At the PET-MAD-S 1.6+D3(BJ) (machine-learned potential) level, H5NF2 [Imm2] (remark: without LO-TO splitting) shows a highest-frequency Γ mode without LO–TO splitting of 3377 cm-1.
According to HSE, Al4NPAs2 [Pm, #6] has a theoretical band-gap energy of 0.41 eV.
According to rVV10, InS [R-3m, #166] (strained +3% in shear between [11-20] and [0001]) has a lowest zone-centre optic mode frequency (negative when imaginary) of 44.16 cm-1.
At the HSE level, Cu2NiSiSe2Te2 [C2, #5] shows a DOS within ~0.2 eV of E_F of 0.368 states/eV per atom.
At the r²SCAN+D3(BJ) level, BiSbAlS4Cl [Cm, #8] shows a theoretical direct band gap of 1.941 eV.
According to DFT-LDA, B2Al4P3As3 [P3m1, #156] has a directional harmonic mean hole mass ⟨1/m_h*⟩⁻¹ of 0.341 mₑ.
At the PET-OMat-S (machine-learned potential) level, Pd2Ni3In3 [P-62m, #189] (remark: without LO-TO splitting) shows a highest-frequency Γ mode without LO–TO splitting of 230 cm-1.
At the MS0 level, Ta2Ru [P-3m1, #164] shows a theoretical band-gap energy of 0.00 eV.
At the M11 level, Cs2HfCl4Br2 [C2/m, #12] (+2% isotropic strain within the (100) plane) shows a theoretical band-gap energy of 10.21 eV.
At the r²SCAN level, TaW2Ru [C2/m, #12] shows a room-temperature resistivity of 17.6 μΩ·cm.
At the DFT-LDA level, Ta3Ru2In3 [P-62m, #189] shows a DOS within ~0.2 eV of E_F of 0.440 states/eV per atom.
According to PBEsol+SOC, YCo2Si2 [I4/mmm, #139] (in the YAu2Si2 lattice) has a magnetic moment of 0.25 Bohr magnetons per atom.
According to DFT-LDA, NbW3 [Fm-3m, #225] has a lowest zone-centre optic mode frequency (negative when imaginary) of 173.4 cm-1.
At the MACE-MPA-0 (machine-learned potential) level, NiSi2 [Pnnm, #58] (in the PtSi2 lattice) (remark: without LO-TO splitting) shows a highest-frequency Γ mode without LO–TO splitting of 262 cm-1.
At the GGA-PBEsol level, TiV4W [F-43m] (+1% biaxial strain in the (001) plane) (remark: without LO-TO splitting) shows a highest-frequency Γ mode without LO–TO splitting of 395 cm-1.
According to DFT-LDA, Ba2AuInO4 [P4/mmm, #123] has a volume per atom of 17.8 Å3/atom.
At the GGA-PBEsol level, A15 Ta3Au (-0.5% uniaxial strain parallel to [001]) (remark: without LO-TO splitting) shows a highest-frequency Γ mode without LO–TO splitting of 206 cm-1.
According to r²SCAN, HfO2 [Pbca, #61] (remark: without LO-TO splitting) has a highest-frequency Γ mode without LO–TO splitting of 798 cm-1. Experimentally, HfO2 (monoclinic, P21/c) has a highest zone-centre phonon of 774 cm⁻¹ (highest Raman-active mode, Raman spectroscopy).
At the PBEsol+D3(BJ) level, BiSe2 [P-1] shows a theoretical direct band gap of 0.431 eV.
According to SevenNet-l3i5 (machine-learned potential), Ni8B3C [P422] has an enthalpy of formation of -0.14 eV atom⁻¹.
According to HSE, VMoGe4 [C2/m] has a volume per atom of 14.6 Å3/atom.
At the r²SCAN+rVV10 level, Co3RuPd4Si4 [I-42m, #121] shows a volume per atom of 13.0 Å3/atom.
According to r²SCAN+D4, Sr2OTe [P4/nmm, #129] has an enthalpy of formation of -2.53 eV atom⁻¹.
According to GGA-PBEsol, CdZn3Se3Te [Cm, #8] (-1.5% uniaxial strain parallel to [001]) (remark: without LO-TO splitting) has a highest-frequency Γ mode without LO–TO splitting of 203 cm-1.
At the RS-DDH level, Rb4SeTe [R-3m] shows a theoretical band-gap energy of 3.58 eV.
According to GGA-PBEsol, ordered ZnSe0.8Te0.2 [I-4m2, #119] (+1% isotropic strain within the (100) plane) has an elastic strain energy of 1.665 meV per atom and a half-trace of the in-plane stress tensor (compression negative) of 1.133 GPa.
At the r²SCAN+SOC level, ZrAuCu4 [F-43m, #216] (-1.6% isotropic strain within the (111) plane) shows a DOS within ~0.2 eV of E_F of 0.534 states/eV per atom, an elastic strain energy of 6.998 meV per atom and a half-trace of the in-plane stress tensor (compression negative) of -5.206 GPa.
At the GGA-PBEsol level, V2IrRh5 [I4/mmm, #139] shows an enthalpy of formation of -0.42 eV atom⁻¹.
According to PET-MAD-S 1.6 (machine-learned potential), ZrAl3-type Pd3In [I4/mmm] (+2% biaxial strain in the (100) plane, other dimensions held) has a lowest zone-centre optic mode frequency (negative when imaginary) of 79.43 cm-1.
At the PET-OMat-S (machine-learned potential) level, Ba4Mg [I4/m] shows a c44 of 7.56 GPa, a Poisson's ratio (Voigt–Reuss–Hill average) of 0.240, a longitudinal wave speed c_L in a polycrystal of 2.238 km s⁻¹, a S-wave velocity of the polycrystalline material of 1.310 km s⁻¹ and a θ_D^el of 113.5 K.
According to GGA-PBEsol, W (-0.5% uniaxial strain parallel to [111]) has a volume per atom of 15.6 Å3/atom. In experiments on unstrained W (Im-3m), the volume is 15.85 Å³/atom (298 K, diffraction).
According to SevenNet-0 (machine-learned potential), CoSi2Al6 [P-62m, #189] has a lowest zone-centre optic mode frequency (negative when imaginary) of 113.9 cm-1.